DFT results

PBEsol predicts that HfZr2PdNi3Sb4 (space group Pm) has a DOS within ~0.4 eV of E_F of 0.494 states/eV per atom. r2SCAN predicts that Nb2CrSi6 (space group C222) has a DOS within ~0.2 eV of E_F of 0.374 states/eV per atom. r2SCAN gives FeRuP2 (space group P21/m) a DOS within ~0.2 eV of E_F of 0.310 states/eV per atom, a spin polarization near the Fermi level of -17.67 % and a maximum local spin moment of 0.590 μB. HSE12s gives Sn2GaAu2 (space group Cmc21) (+2.4% uniaxial deformation along [010]) a calculated bandgap energy of 0.00 eV. LDA predicts that GaHg2RbTe4 (space group I222) (at the lattice parameters of RbHg2InTe4) has an electron effective mass of 0.18 m_0. PBEsol gives In5Hf4Zn (space group P4/mmm) (remark: without LO-TO splitting) an ω_max(Γ) of 167 cm⁻¹. r2SCAN gives samarium orthoarsenate (SmAsO4) (space group I41/a) a maximum local spin moment of 4.937 μB. PBEsol gives Pt5NiAl6 (space group Cmmm) an E_form of -0.90 eV/atom. r2SCAN gives Nb2Ga3 (space group Cmcm) a crystal density of 8.058 g cm⁻³, a mean NN distance of 2.513 Å, a cell length a of 3.407 Å, a cell parameter along the b axis of 24.27 Å, a lattice constant c of 3.938 Å and an average first-shell bond length around the Ga site of 2.373 Å. MACE-MPA-0 (machine-learned potential) gives Rh2NpGe2 (space group I4/mmm) (+1.5% uniaxial deformation along [001]) a volume of 17.9 Å^3/atom. r2SCAN gives Al4NiCo3 (space group Im-3m) (at the lattice parameters of Co3PtAl4) a DOS within ~0.2 eV of E_F of 0.356 states/eV per atom, a spin polarization near the Fermi level of 29.13 % and a maximum local spin moment of 0.772 μB. HSE06 predicts that CuSbN2 (space group I-42d) has a volume of 13.4 Å^3/atom. SevenNet-l3i5 (machine-learned potential) gives SnCu2MgTe4 (space group Amm2) an incompressibility of 40 GPa. r2SCAN predicts that Sn5In2Ti4Ge (space group Cm) has an E_form of -0.17 eV/atom. LMBJ predicts that Al2Mg3O6 (space group R3m) has an electron effective mass of 0.46 m_0. r2SCAN predicts that SnNaTe2 (space group I4/mcm) has a DOS within ~0.2 eV of E_F of 0.251 states/eV per atom. LDA gives Ga3Y (space group Pm-3m) (-3% biaxial strain in (001), no Poisson relaxation) (remark: doubtful) an average band velocity magnitude at E_F of 7.132 10⁵ m/s. PBEsol gives MnY3O (space group P4/mbm) a volume of 20.1 Å^3/atom. PBEsol gives RhFeO4 (space group Imm2) an E_form of -1.10 eV/atom. r2SCAN predicts that IrAlO4 (space group I41md) (+1% uniaxial strain along [110]) has a mean transverse strain ε_trans of -0.383 %. HSE06 predicts that IrGeTe4 (space group P2/m) (at the lattice parameters of IrSnTe4) has a calculated bandgap energy of 0.00 eV. SevenNet-l3i5 (machine-learned potential) predicts that V3Cr (space group P4/nmm) (remark: without LO-TO splitting) has an ω_max(Γ) of 264 cm⁻¹. LDA predicts that SnSO3 (space group P21/m) (at the lattice parameters of PbSO3) (remark: doubtful) has an electron effective mass of 0.73 m_0. revPBE0 gives PS3F (space group Pc) ((100) in-plane biaxial strain of +1.2%) a calculated minimum vertical band gap of 4.226 eV. GW (G0W0@r2SCAN) predicts that ScCa2AsO6 (space group Fm-3m) has a calculated minimum vertical band gap of 6.615 eV. LDA gives C16H8F6O6S2 (space group P-1) (at p = 1 GPa) (remark: doubtful) a direction-averaged hole mass m_h (harmonic mean) of 2.793 m_0. HSE06 predicts that YGe2 (space group I41/amd) ((001) in-plane biaxial strain of +1%) has a DOS within ~0.2 eV of E_F of 0.281 states/eV per atom, a ΔE vs. the undeformed cell of 2.139 meV atom⁻¹ and an avg. in-plane stress (+ = tension) of 1.647 GPa. HSE06 gives silver(I) sulfite (Ag2SO3) (space group P21/c) a calculated bandgap energy of 3.53 eV. Experiment gives Ag2SO3 (P21/c) an optical gap of 3.31 eV (powder, UV-vis diffuse reflectance). GW (G0W0@r2SCAN) predicts that Hg3MgS4 (space group R3m) has a calculated minimum vertical band gap of 0.735 eV. PBEsol gives ε-bismuth sesquioxide (space group Pccn) an electron effective mass of 0.54 m_0. PBEsol gives RbBr (space group R3m) a volume of 40.1 Å^3/atom. Experimentally, RbBr (Fm-3m) has a volume of 40.65 Å³/atom (diffraction). optPBE-vdW predicts that HfSn2S2Se4 (space group Cm) (remark: doubtful: it includes the strain energy of another functional's geometry) has an E_form of -0.71 eV/atom.